Computed values

formula & symmetry & case & observed & theory & remark & result \\
\hline
rock salt ZrN & - & (001) surface plane, 13.7-Å-thick slab & - & PET-OMat-S (machine-learned potential) & - & surface energy γ 1.16 J m-2 \\
HAlO$_{2}$ & Pmn2$_{1}$, orthorhombic & V$_{\mathrm{H}}^{0}$ defect, cell size N$_{atoms}$ = 32 & - & PBEsol & - & calculated largest eigenvalue gap in the neighborhood of the Fermi level 5.501 eV; calculated energy gap between occupied and unoccupied states 0.422 eV \\
CsSbO2 & C2/c & (001) surface, 4.7 Å film & - & LDA & doubtful: it includes the strain energy of another functional's geometry & surface energy γ 0.36 J m-2 \\
chalcopyrite Ga$_{2}$PAs & - & - & Ga2PAs (alloy, F-43m): band gap = 2.0 eV (300 K) & PBEsol & - & calculated energy gap 1.10 eV \\
MnO & R$\bar{3}$m, rhombohedral & - & ordered moment = 4.61 μB (for Mn, 2 K, neutron powder diffraction); MnO (Fm-3m): band gap = 3.6 eV (298 K) & HSEsol & - & calculated largest eigenvalue gap in the neighborhood of the Fermi level 2.846 eV; calculated energy gap between occupied and unoccupied states 2.846 eV; largest local magnetic moment (spin contribution) 4.511 μB \\
SnSiO$_{4}$ & C2, monoclinic & - & - & MACE-MPA-0 (machine-learned potential) & - & atomic volume 18.6 Å^3/atom \\
WMoS$_{2}$Se$_{2}$ & P$\bar{6}$m2, hexagonal & Sc$_{\mathrm{W}}$ defect, 1 out of 4 & - & r²SCAN+rVV10 & - & ΔE$_{sub}$ -0.45 eV \\
PdTaNbS$_{6}$ & Cm, monoclinic & 2D form, 2 ML & - & PBE+D3(BJ) & - & density of electronic states g(E) within roughly 0.2 eV on either side of the Fermi level 0.163 states/eV per atom \\
NaBiF4 (sodium bismuth fluoride) & #166 & - & - & SevenNet-0 (machine-learned potential) & without LO-TO splitting & top zone-centre optical mode 406 cm^-1 \\
MgIn & P4/mmm & (110) surface, 13.9 Å film & - & PBE & - & mean NN distance 3.172 Å; height difference between the highest and lowest nuclei in the film 11.84 Å; minimum nearest-neighbour distance 3.157 Å \\
RhCo & P6$_{3}$/mmc, hexagonal & (10$\bar{1}$0) surface plane, 9.0-Å-thick slab & - & PBEsol & - & surface energy γ 2.41 J m-2 \\
InGaAl2P4 & Pm & neutral P-on-Ga antisite, 32-atom cell, from the pure elements & - & LAK & doubtful: it includes the strain energy of another functional's geometry & formation energy E$_{f}$ 3.33 eV \\
Pd & - & (111) surface plane, 4.5-Å-thick slab & work function = 5.55 eV ((111) face) & r2SCAN & - & work function Φ 5.21 eV \\
Pt$_{2}$GeSi & Pmn2$_{1}$, orthorhombic & (100) surface plane, 5.5-Å-thick slab & - & PBEsol & - & surface energy γ 1.53 J m-2 \\
B1 PbS & - & (001) surface plane, 9.0-Å-thick slab & PbS (Fm-3m): ionisation energy = 5 eV (photoemission threshold) & LDA & - & IP 4.80 eV \\
hcp Ti & - & (0001) surface plane, 20.4-Å-thick slab & work function = 4.45 eV ((0001) face) & PBE & - & work function Φ 4.49 eV \\
Cd$_{2}$AsP$_{3}$ & C2, monoclinic & In$_{\mathrm{Cd}}$ defect, 1 out of 8 & - & LDA & doubtful: it includes the strain energy of another functional's geometry & ΔE$_{sub}$ 0.35 eV \\
GaAlP$_{2}$ & P1, triclinic & Ge$_{\mathrm{Ga}}$ defect (site 1 of 4), 1 out of 8 & - & LDA & - & lattice parameter along the a axis 3.868 Å; b-axis length 8.509 Å; cell parameter along the c axis 10.13 Å; mean dopant-site bond length (CN = 4) 2.364 Å; relative variation of the volume per atom 0.061 % \\
InGaNAs & R3m & neutral N vacancy, 28-atom cell, from the pure elements & - & RPBE & doubtful: it includes the strain energy of another functional's geometry & formation energy E$_{f}$ 0.94 eV \\
ScInAlN$_{3}$ & P3m1, trigonal & (11$\bar{2}$0) surface plane, 7.8-Å-thick slab & - & PBE & - & calculated energy gap 0.37 eV \\
CaCu5-type LaNi$_{5}$ & - & - & volume = 14.46 Å³/atom (diffraction) & SevenNet-l3i5 (machine-learned potential) & - & atomic volume 14.2 Å^3/atom \\
Ga2TeSe & Cm & sheet, 2 layers & - & LDA & doubtful & EA 4.21 eV \\
TiSiGe & P2/c, monoclinic & (001) surface plane, 9.0-Å-thick slab & - & SevenNet-0 (machine-learned potential) & - & surface energy γ 0.94 J m-2 \\
InAl4P3As2 & Imm2 & (100) surface, 8.0 Å film & - & LDA & doubtful: it includes the strain energy of another functional's geometry & surface energy γ 0.93 J m-2 \\